First-principles data

We ran PET-OMat-S (machine-learned potential) on HfPbCs2Se4 (P2/m) and found that its Hill-averaged shear modulus GH is 19.35 GPa, its Young's modulus (Voigt–Reuss–Hill average) is 48.42 GPa, its Poisson's ratio νH in the Hill approximation is 0.251, its polycrystalline P-wave velocity is 3.096 km/s, its vt (polycrystal) is 1.785 km/s and its Debye temperature derived from elastic moduli is 183.8 K.
When GaLaN2 (P3121) is calculated with GGA-PBEsol, the V/N is 14.9 Å³/atom.
When Zn3HgS3Te (R3m) (-0.8% isotropic strain within the (0001) plane) is calculated with GGA-PBEsol, the V/N is 22.3 Å³/atom.
When AcAgTeO6 (P312) is calculated with N12-SX (remark: doubtful: a missing or small moment may come from starting with too little spin, or none), the calculated Eg is 0.00 eV.
We ran EAM (force field) on Ag2Ta5W (P-4m2) and found that its elastic stiffness constant C44 is 41.77 GPa, its Poisson's ratio νH in the Hill approximation is 0.353, its polycrystalline P-wave velocity is 4.357 km/s, its vt (polycrystal) is 2.076 km/s and its Debye temperature derived from elastic moduli is 264.1 K.
When CoRuTa2 (P4/mmm) (at p = 8 GPa) is calculated with SCAN, the net magnetic moment μ is 0.00 μB/atom.
Experiment gives Ag2CO3 (P21/m) a = 4.852, b = 9.553, c = 3.255 Å (diffraction structure refinement, on the paper's own axes). Experiment gives unstrained Ag2CO3 (P21/m) a density of 6.08 g/cm³ (298 K). We ran r²SCAN on Ag2CO3 (P21/m) (-0.75% uniaxial strain along [100]) and found that its a-axis lattice constant is 3.150 angstrom, its unit cell dimension b is 9.661 angstrom, its cell length c is 4.922 angstrom, its crystallographic density Dx is 6.125 g/cc, its mean nearest-neighbour distance is 1.600 angstrom and its smallest first-neighbour distance of carbon is 1.288 angstrom.
We ran rev-vdW-DF2 on GaIn7Se4S4 (P3m1) (-3% isotropic strain within the (0001) plane) and found that its conduction-band effective mass is 0.13 m_e.
When Bi2TeO6 (Cmce) (at p = 3 GPa) is calculated with DD-r2SCANH, the calculated min. direct gap is 3.307 eV and the median optical transition energy is 8.862 eV.
When Ni2P (I4/mcm) is calculated with SCAN, the density of states within about 0.4 eV of the Fermi energy is 0.559 states/eV per atom.
We ran GGA-PBEsol on LuS2 (P21/c) (remark: doubtful: the gap is so narrow that the bands may be crossed or inverted) and found that its calculated Eg is 0.11 eV.
When Li6PO5I (F-43m) is calculated with MS0, the V/N is 11.2 Å³/atom.